A neutral silicon vacancy (site 2 of 7) in GeSi5 (C222, #21) (48-atom cell) was studied in HSE06 hybrid DFT, where its theoretical width of the largest electronic gap close to EF equals 0.271 eV and its theoretical energy gap between occupied and unoccupied states equals 0.000 eV.
Within HSE06 hybrid DFT, ordered Mg0.5Zn0.5S0.5Se0.5 (Cm, #8) is found to have a theoretical width of the largest electronic gap close to EF of 3.159 eV and a theoretical energy gap between occupied and unoccupied states of 3.159 eV.
Within PBEsol+U, a hydrogen dopant on an oxygen site (1-fold site) in α-V2O5 (Pmmn, #59) (5% H) is found to have a theoretical width of the largest electronic gap close to EF of 1.283 eV and a theoretical energy gap between occupied and unoccupied states of 0.513 eV. In the lab, V2O5 (Pmmn) shows a band gap of 2.17 eV (n-type, bulk oxide).
A bismuth dopant on a zinc site in chalcopyrite ZnGeP2 (I-42d, #122) (1 in 10) was studied in rMS-RPBEl, where its theoretical width of the largest electronic gap close to EF equals 0.940 eV and its theoretical energy gap between occupied and unoccupied states equals 0.000 eV. Experimentally, undoped ZnGeP2 (I-42d) has a band gap of 2.0 eV (single crystal, absorption edge and electroreflectance).
An arsenic dopant on a selenium site in SnCdCu2S2Se2 (Fmm2, #42) (1 in 8) was studied in HSE06 hybrid DFT, where its theoretical width of the largest electronic gap close to EF equals 0.529 eV and its theoretical energy gap between occupied and unoccupied states equals 0.000 eV.
A neutral tin vacancy in Sn2Tl2S3 (C2/c, #15) (28-atom cell) was studied in HISS+SOC, where its theoretical width of the largest electronic gap close to EF equals 1.244 eV and its theoretical energy gap between occupied and unoccupied states equals 1.244 eV.
Within B1WC, a tellurium dopant on a selenium site (next to 4 Cd) in Cd4Mg2S3Se3 (P3m1, #156) (1 in 12) is found to have a theoretical width of the largest electronic gap close to EF of 1.753 eV and a theoretical energy gap between occupied and unoccupied states of 1.753 eV.
Neutral interstitial vanadium in VCsI3 (P6_3/mmc, #194) (30-atom cell) was studied in HSE06 hybrid DFT (remark: not the ground state), where its theoretical width of the largest electronic gap close to EF equals 1.779 eV, its theoretical energy gap between occupied and unoccupied states equals 1.779 eV and its total spin magnetic moment of the cell equals 17 μ_B.
A bromine dopant on an oxygen site (next to 2 Si) in Bi2Si3O9 (P6_3/m, #176) (1 in 18) was studied in HSE06 hybrid DFT, where its theoretical width of the largest electronic gap close to EF equals 4.342 eV and its theoretical energy gap between occupied and unoccupied states equals 0.000 eV.
Within HSE06 hybrid DFT, a sodium dopant on a lithium site in VNbLi2Se4 (P-6m2, #187) (1 in 8) is found to have a theoretical width of the largest electronic gap close to EF of 0.485 eV and a theoretical energy gap between occupied and unoccupied states of 0.485 eV.
A sulfur dopant on an oxygen site (site 1 of 4) in NbGaO4 (C2/m, #12) (1 in 24) was studied in optB86b-vdW, where its theoretical width of the largest electronic gap close to EF equals 2.620 eV and its theoretical energy gap between occupied and unoccupied states equals 2.620 eV.
Si substituting for C in Sc2CF2 (P-3m1) (25% Si) was studied in HISS, where its theoretical width of the largest electronic gap close to EF equals 1.239 eV and its theoretical energy gap between occupied and unoccupied states equals 1.239 eV.
Within r2SCAN+D3(BJ), a phosphorus dopant on an oxygen site (site 1 of 3) in WInO4F (C2/m, #12) (1 in 16) (remark: doubtful) is found to have a theoretical width of the largest electronic gap close to EF of 1.522 eV.
A neutral Co vacancy in CoIn2O4 (Fd-3m) (28-atom cell) was studied in HSE06 hybrid DFT (remark: doubtful), where its theoretical width of the largest electronic gap close to EF equals 1.776 eV.
VAg3S3Se (R3m, #160) was studied in HSE06 hybrid DFT, where its theoretical width of the largest electronic gap close to EF equals 1.691 eV and its theoretical energy gap between occupied and unoccupied states equals 1.691 eV.
Te substituting for Mg in Mg2C (Fm-3m) (1 in 32) was studied in evGW@r2SCAN, where its theoretical width of the largest electronic gap close to EF equals 0.746 eV and its theoretical energy gap between occupied and unoccupied states equals 0.746 eV.
A silicon dopant on an arsenic site in a sheet of AsP (1 in 24) was studied in DFT (PBEsol), where its theoretical width of the largest electronic gap close to EF equals 1.006 eV and its theoretical energy gap between occupied and unoccupied states equals 0.000 eV.
Sb substituting for Si in Cu2CdSiSe2Te2 (C2) (1 in 5) was studied in WC (remark: doubtful), where its theoretical width of the largest electronic gap close to EF equals 0.362 eV.
An aluminum dopant on a gallium site (site 1 of 2) in Ga6InP7 (R3, #146) (8.33% Al) was studied in DFT-LDA, where its theoretical width of the largest electronic gap close to EF equals 1.437 eV and its theoretical energy gap between occupied and unoccupied states equals 1.437 eV.
FeNa4O3 (Cc, #9) was studied in HSE06 hybrid DFT, where its theoretical width of the largest electronic gap close to EF equals 1.811 eV, its theoretical energy gap between occupied and unoccupied states equals 1.811 eV and its largest single-site spin moment (m_max) equals 3.568 μ_B.
Al substituting for Ge (site 8 of 9) in Ge9Si7 (Cm) (1 in 18) was studied in HSE06 hybrid DFT, where its theoretical width of the largest electronic gap close to EF equals 0.845 eV and its theoretical energy gap between occupied and unoccupied states equals 0.000 eV.
Within HSE06 hybrid DFT, neutral interstitial aluminum in ordered Ga0.125Al0.875As0.5Sb0.5 (R3, #146) (32-atom cell) is found to have a theoretical width of the largest electronic gap close to EF of 0.442 eV and a theoretical energy gap between occupied and unoccupied states of 0.000 eV.
Within DFT (PBEsol), a vanadium dopant on a tellurium site in TeO3 (P6_322, #182) (1 in 12) is found to have a theoretical width of the largest electronic gap close to EF of 0.405 eV and a theoretical energy gap between occupied and unoccupied states of 0.000 eV. In the lab, undoped TeO3 (VF3-type rhombohedral (phase I, beta-TeO3), R-3c) shows a band gap of 3.25 eV (powder).
A strontium dopant on a barium site in NbLaBa2O6 (C2/m, #12) (1 in 6) was studied in HSE06 hybrid DFT, where its theoretical width of the largest electronic gap close to EF equals 4.654 eV and its theoretical energy gap between occupied and unoccupied states equals 4.654 eV.